We ran HSE on Li2MnSiSe4 (space group I-42m, tetragonal) (+1.5% biaxial strain in the (001) plane) and found that its volume per atom is 23.6 A^3/atom. When PbHg5Se6 (space group C2/m) is calculated with GGA-PBEsol, the density is 9.848 g cm⁻³, the mean nearest-neighbour distance is 2.841 Å, the unit-cell parameter a is 7.034 Å, the cell parameter along the b axis is 12.17 Å, the c-axis length is 7.034 Å and the β (conventional cell) is 109.4 °. We ran PET-MAD-S 1.6 (machine-learned potential) on Cu3AsSe4 (space group Pc, monoclinic) and found that its formation energy is -0.15 eV/atom. Measurements on Cu3AsSe4 (I-42m) find a formation enthalpy of -146.3 kJ/mol (powder, 298 K, EMF). We ran r²SCAN+rVV10 on TiRuBr6 (space group P-31m, trigonal) (+0.5% biaxial strain in the (0001) plane) and found that its unit-cell parameter a is 6.505 Å, its c-axis length is 5.979 Å, its density is 4.763 g cm⁻³, its mean nearest-neighbour distance is 2.517 Å, its distance from ruthenium to the closest atom in its first coordination shell is 2.517 Å and its first-shell Ru bond distance (max.) is 2.517 Å. When MoMnGe (space group P-62m) is calculated with GGA-PBEsol, the magnetization M is 0.50 μB/atom. When BiSbO2Se (space group Cmmm, orthorhombic) (-2.25% biaxial strain in the (001) plane, other dimensions held) is calculated with r²SCAN, the strain-induced change in total energy is 13.30 meV/atom and the mean in-plane normal stress in the tension-positive convention is -5.373 GPa. We ran optB88-vdW on Cr2Te2ClI (space group Pmm2, orthorhombic) and found that its magnetization M is 1.02 μB/atom. We ran HSE06+D3(BJ) on C14H12O8S4 (space group P-1, triclinic) (+1.2% uniaxial strain along [100]) and found that its calculated minimum direct band gap is 1.639 eV and its hole effective mass (harmonic mean over directions) is 2.164 mₑ.